First-principles data

Within PET-MAD-S 1.6 (machine-learned potential), lead metastannate (No. 140) (-1.5% (001) biaxial strain) is found to have a volume of 13.3 Å³/atom. Experiment gives unstrained PbSnO3 (Fd-3m) a volume of 15.39 Å³/atom (diffraction).

Pd2AlGe (No. 14) was studied in DFT (PBEsol), where its volume equals 15.5 Å³/atom.

Within MACE-MPA-0 (machine-learned potential), Fe3Co4Si (I4/mmm) is found to have a volume of 11.3 Å³/atom.

MoCo2Ti (No. 139) was studied in DFT (PBEsol), where its volume equals 12.5 Å³/atom.

La2ZnPtO6 (No. 148) was studied in MACE-MPA-0 (machine-learned potential), where its volume equals 12.9 Å³/atom.

Within rVV10, 2H-molybdenum ditelluride (-0.75% (11-20) biaxial strain) is found to have a volume of 26.3 Å³/atom. In experiments on unstrained MoTe2 (P63/mmc), the volume is 24.96 Å³/atom (diffraction).

Within r2SCAN meta-GGA, ScTiCu (No. 189) is found to have a volume of 17.8 Å³/atom.

Within r2SCAN meta-GGA, MgHg5Se6 (No. 155) is found to have a volume of 29.0 Å³/atom.

Within r2SCAN meta-GGA, InSbF6 (C2/m) is found to have a volume of 17.7 Å³/atom.

Within MACE-MPA-0 (machine-learned potential), wurtz-stannite MgCu2SiSe4 (+3% (010) biaxial strain) is found to have a volume of 23.3 Å³/atom. Experiment gives unstrained MgCu2SiSe4 (Pmn21) a volume of 21.98 Å³/atom (293 K, diffraction).

IrSbTe (P21/c) was studied in DFT (PBEsol), where its volume equals 22.8 Å³/atom.

MgBe2Zn2S5 (R3m) was studied in SevenNet-l3i5 (machine-learned potential), where its volume equals 18.4 Å³/atom.

Within PET-OMat-S (machine-learned potential), EuMg2La (No. 225) is found to have a volume of 31.8 Å³/atom.

LiSr2AgP2 (No. 51) was studied in DFT (PBEsol), where its volume equals 22.1 Å³/atom.

Within PET-OMAD-S (machine-learned potential), ScPt2Cu (P4/mmm) is found to have a volume of 14.8 Å³/atom.

Within r²SCAN+D4+SOC, SiCl2F3I (Cmce) (at 2 GPa) is found to have a volume of 20.1 Å³/atom.

Within r2SCAN meta-GGA, Zr2TiMo9 (No. 71) is found to have a volume of 16.5 Å³/atom.

SnZrO3 (No. 99) was studied in r2SCAN meta-GGA, where its volume equals 14.5 Å³/atom.

Zr3PtS8 (No. 164) was studied in r²SCAN+D3(BJ), where its volume equals 21.6 Å³/atom.

Within DFT (PBEsol), rutile VO2 (P42/mnm) is found to have a volume of 9.6 Å³/atom. Experiment gives it a volume of 9.77 Å³/atom (diffraction).

Within r2SCAN meta-GGA, zircon-type ytterbium arsenate is found to have a volume of 12.5 Å³/atom. Measurements on YbAsO4 (I41/amd) find a volume of 12.64 Å³/atom (293 K, diffraction).

montroydite (mercury(II) oxide) was studied in r²SCAN+D3(BJ), where its volume equals 16.2 Å³/atom. Experiment gives HgO (Pnma) a volume of 16.07 Å³/atom (diffraction).

xenon (No. 194) was studied in rVV10, where its volume equals 54.4 Å³/atom.

Within HSE06 hybrid DFT, Co2Cu2Ni3 (No. 8) (remark: doubtful: the cell isn't fully relaxed) is found to have a volume of 11.9 Å³/atom.

Within HSE06 hybrid DFT, BaCdIrZn6 (No. 156) is found to have a volume of 19.4 Å³/atom.

Mn2CoZn (No. 216) was studied in SOGGA (remark: not the ground state), where its volume equals 11.8 Å³/atom.

TaNbNi2Si2 (Pmn21) (at 12 GPa) was studied in PET-MAD-S 1.6 (machine-learned potential), where its volume equals 12.6 Å³/atom.

NiCu10Al3 (No. 156) (at 4 GPa) was studied in DFT (PBEsol), where its volume equals 11.7 Å³/atom.

RuGaC (No. 11) was studied in DFT (PBEsol), where its volume equals 12.3 Å³/atom.

Ca3ZnO (No. 221) was studied in r²SCAN+rVV10, where its volume equals 21.9 Å³/atom.

Eu2MnH6 (P-3m1) was studied in MACE-MPA-0 (machine-learned potential), where its volume equals 10.3 Å³/atom.

platinum tetrafluoride (No. 109) (ε_[110] = +0.75%, uniaxial) was studied in PET-OMAD-S (machine-learned potential), where its volume equals 13.1 Å³/atom. As measured, unstrained PtF4 (Fdd2) has a volume of 12.71 Å³/atom (293 K, diffraction).